Within PBEsol, GeLi4O4 (space group Cmcm, no. 63) is found to have a lattice constant a of 7.782 Å, a lattice constant b of 7.327 Å and a lattice constant c of 6.045 Å. Experimentally, it has a = 7.772 Å (polycrystal, powder X-ray Rietveld refinement, on the paper's own axes). A Hf substitutional on Sb in BiSbSeTe2 (space group R3m, no. 160) (site fraction 1/7) was studied in rev-vdW-DF2, where its lattice constant a equals 4.293 Å, its lattice constant c equals 30.12 Å, its mean distance from the doped site to its 6 nearest neighbours equals 2.817 Å and its change in volume per atom equals 0.103 %. Br substituting for S in Mo2SSe3 (space group P3m1) (1 in 4) was studied in r²SCAN+D3(BJ), where its lattice constant a equals 3.285 Å, its lattice constant c equals 12.90 Å, its mean distance from the doped site to its 3 nearest neighbours equals 2.641 Å and its change in volume per atom equals 1.627 %. Within PBEsol, Sb substituting for Sn in AuSn4 (space group C2/c) (1 in 24) is found to have a lattice constant a of 6.534 Å, a lattice constant b of 11.82 Å, a lattice constant c of 6.457 Å, a mean distance from the doped site to its 4 nearest neighbours of 2.970 Å and a change in volume per atom of -0.046 %. Within r2SCAN, an O substitutional on N (site 2 of 3) in hafnium titanium nitride HfTi4N5 (space group R-3m, no. 166) (20% O doping) is found to have a lattice constant a of 3.027 Å, a mean distance from the doped site to its 6 nearest neighbours of 2.257 Å and a change in volume per atom of 0.336 %. A Pb substitutional on Ge (site 2 of 3) in GeSi (space group P-3m1, no. 164) (16.7% Pb doping) was studied in PBE, where its lattice constant a equals 4.009 Å, its lattice constant c equals 20.00 Å, its mean distance from the doped site to its 4 nearest neighbours equals 2.619 Å and its change in volume per atom equals 5.944 %. An As substitutional on S (7-fold site) in cesium sulfide Cs2S3 (space group Cmc21, no. 36) (16.7% As doping) was studied in PBEsol, where its lattice constant a equals 7.677 Å, its lattice constant b equals 11.26 Å, its mean distance from the doped site to its nearest neighbour equals 2.190 Å and its change in volume per atom equals 5.115 %. Within PBE, Pt3PdSi2 (space group C222) is found to have a lattice constant a of 5.617 Å, a lattice constant b of 5.991 Å and a lattice constant c of 5.607 Å. YGaAlN3 (space group Cm) was studied in PBE, where its lattice constant a equals 5.858 Å, its lattice constant b equals 10.26 Å and its lattice constant c equals 5.228 Å. Nb substituting for W in WGeSi (space group I4mm) (1 in 9) was studied in PBEsol, where its lattice constant a equals 3.262 Å, its lattice constant c equals 8.044 Å, its mean distance from the doped site to its 10 nearest neighbours equals 2.675 Å and its change in volume per atom equals 0.712 %. Within PBEsol, the hafnium tin sulfide HfSnS4 (space group Pc, no. 7) is found to have a lattice constant a of 5.956 Å, a lattice constant b of 6.290 Å, a lattice constant c of 6.349 Å, a density of 5.949 g/cm³, a mean distance to the nearest neighbour of 2.533 Å and a β of the conventional cell of 93.00 °. Within PBE, S substituting for As in InAs (space group I-4m2) (under -1% of biaxial strain in the (001) plane, 12.5% S) is found to have a lattice constant a of 4.322 Å, a lattice constant c of 6.313 Å, a mean distance from the doped site to its 4 nearest neighbours of 2.704 Å and a change in volume per atom of 0.641 %. A Zr substitutional on Hf (4-fold site) in Hf2O8SiSn (space group I-4m2, no. 119) (site fraction 1/4) was studied in r2SCAN, where its lattice constant a equals 6.696 Å, its lattice constant c equals 6.381 Å, its mean distance from the doped site to its 4 nearest neighbours equals 2.064 Å and its change in volume per atom equals 0.594 %. A Pb substitutional on Li (3-fold site) in lithium tin oxide Li8SnO6 (space group R-3, no. 148) (12.5% Pb doping) was studied in PBEsol, where its lattice constant a equals 5.769 Å, its lattice constant c equals 16.70 Å, its mean distance from the doped site to its 3 nearest neighbours equals 2.330 Å and its change in volume per atom equals 22.52 %. Within PBE, Al4F3N3 (space group C2, no. 5) is found to have a lattice constant a of 9.500 Å, a lattice constant b of 4.640 Å, a lattice constant c of 5.273 Å, a density of 3.427 g/cm³, a mean distance to the nearest neighbour of 1.883 Å and a β of the conventional cell of 120.4 °. the gallium yttrium nitride GaY3N4 (space group P3m1, no. 156) was studied in PBE, where its lattice constant a equals 3.764 Å and its lattice constant c equals 10.83 Å.